DFT results

crystal  space group  system  measured  theory  calculated smallest direct gap [eV]
In3AlAs4  #215  keeping the AlGa3As4 lattice  -  HSE06@PBE  1.983
rock-salt InN  Fm-3m  at 10 GPa  InN (P63mc) at ambient pressure: band gap 0.7 eV (300 K, direct)  LDA  1.339
Pb4S2SeTe  #10  -1% biaxial strain parallel to (001)  -  HSE06  0.521
SnPS3  P21/c  -0.75% biaxial strain in the (001) plane  -  PBE  1.857
Pb2SSe  #166  pressure: 0.5 GPa  PbS0.5Se0.5 (alloy, Fm-3m) at ambient pressure: band gap 0.33 eV (300 K)  rSCAN  0.450
InCu2ScO4  #12  under uniaxial strain of +1.5% in the [001] direction  -  HSE06  2.738
Li2SbOF5  #144  -  -  LDA  2.437
GeSi5N8  Pm  -1.5% biaxial strain in the (100) plane  -  HSE06@PBE  6.086
KF (potassium fluoride)  #225  pressure: 5 GPa  KF (rocksalt, Fm-3m) at ambient pressure: band gap 10.9 eV (80 K, direct, Γ15(3/2)-Γ1 interband threshold, optical absorption)  HSE06@PBE  8.976
PbSnO2  P4mm  +1.5% uniaxial strain along [110]  -  HSE06@PBE  2.470
MoWS4  #6  -1% biaxial strain parallel to (001)  unstrained Mo0.5W0.5S2 (alloy, 2H, P63/mmc): smallest direct gap 1.94 eV (80 K, reflectance spectroscopy)  GW (G₀W₀@PBE)  1.952
Sn2SiGeO8  #47  +1% biaxial strain parallel to (001)  -  HSE06@PBE  2.723
ZrLi4S3O  #36  under uniaxial strain of +0.8% in the [100] direction  -  HSE06@PBE  3.845
ScMgS2I  #119  -  -  HSE06  3.296
BiTeCl  P63mc  +1.5% uniaxial strain along [0001]  BiTeCl (P63mc): band gap 0.77 eV (an absorption edge that doping may raise slightly, at 5 K, by infrared transmission, on thin flakes)  GW (G₀W₀@PBE)  1.953
SnO (stannous oxide)  -  2D sheet, +6% in-plane biaxial strain  -  LDA  2.088